1. GaAs, doped with 10^18.2 cm⁻³ Zn, grown at 400 °C with anion share 0.6: HSE (33% exact exchange) defect energies in mass action (remark: an upper limit) log10 of the compensating charge per cm³ 12
2. YAl(BO3)2 (R-3): r²SCAN energy of formation -3.16 eV/atom
3. SrIr2Al4 (I4/mcm): r²SCAN energy of formation -0.80 eV/atom
4. cubic MgO2, compare: mixture: LDA against the same mixture energy in LDA above the mixture of its competing phases 94 meV per atom
5. Sr2ScSn2 (Cmmm): r²SCAN energy of formation -0.72 eV/atom
6. K2PdH6 (Fm-3m): HSE calculated band gap 4.36 eV
7. LaThNi2Cu2 (Imm2): r²SCAN volume 19.3 Å³/atom
8. a hole in MgO at strains of +1.1% and +1.1%: our DFT code (PBEsol+U) self-trapping energy 0.352 eV, hopping barrier 0.405 eV, optical depth 1.97 eV
9. SrHgO2 (R-3m), interstitial H atom: r2SCAN+rVV10, against HSE06's band edges interstitial hydrogen's donor level below the conduction-band bottom 1.72 eV
10. TiC on 1.8 nm HfO2 and 0.74 nm SiO2, cap plane with 1 Al, oxygen plane with 2 N, contact plane with 4 Hf: drift-diffusion with the PBEsol barrier (HSE06 oxide band edges) threshold voltage 0.0497 V, channel charge 9.89 10¹²/cm²
11. Si(111) terminated with 2/3 F and 1/3 H: VASP (PBE) (remark: counted from the hydrogen-terminated face) added surface stress -0.217 N/m
12. CaMgSi (P-62m): r²SCAN volume 22.7 Å³/atom; vs observed: CaMgSi (Pnma): volume = 22.68 Å³/atom (100 K, diffraction)
13. Li2TiF6 (P-31m): r2SCAN+rVV10 hole mass in the heaviest direction 12.12 mₑ, holes' distance to the next band at their edge 0.16 eV, electrons' least distance to the next band, among the states near their edge 0.00 eV, holes' least distance to the next band, among the states near their edge 0.00 eV
14. LaNi2Si2 (P4/nmm): r2SCAN+rVV10 volume 15.9 Å³/atom
15. HfO2: the (−111) surface of monoclinic HfO2 with 5 F and 1 H added, and 2 O removed, structure 5d88cf: r²SCAN energy from the start -0.22 eV
16. (001) BaIr2P2 surface (I4/mmm): GGA-PBE work function 1.61 eV
17. CN–Si6–F sheet stretched by 1% and charged to 1.8×10¹³ e⁻/cm²: our DFT code (LDA, charged gate) Stark shift of the gap -156 meV, capacitance-equivalent thickness 1.80 nm
18. CuTi3PS4 (P2/m): r²SCAN (remark: the magnetic order is undecided) largest atomic moment 0.26 μB, magnetisation 0.02 T, size of the spin polarisation at Fermi level 13 %, lead of parallel spins over the best other order 2 meV per magnetic atom
19. Cu2WSe4 (I-42m): vdW-DF-cx volume 23.0 Å³/atom
20. BN: monolayer hexagonal BN with 3 C and 1 O added, and 3 B removed, structure 3619e6: our DFT code (PBEsol) energy from the start -2.93 eV
21. Al3BC3 (P63/mmc): r²SCAN density 2.67 g/cm³, energy above competing phases 6 meV/atom, cohesive energy 5.90 eV/atom; vs observed: Al3BC3 (phase not stated): density = 2.58 g/cm³ (ceramic)
22. CuBeGaCl6 (Cc): r²SCAN density 1.96 g/cm³, energy above competing phases 34 meV/atom, cohesive energy 3.29 eV/atom
23. Ce3Ni4Si4 (I4/mmm): r²SCAN density 6.77 g/cm³, energy above competing phases 30 meV/atom, cohesive energy 5.22 eV/atom, states at Fermi level 1.10 per eV per atom
24. (331) TiVTc2 surface (Fm-3m): r2SCAN+rVV10 surface energy 3.47 J/m2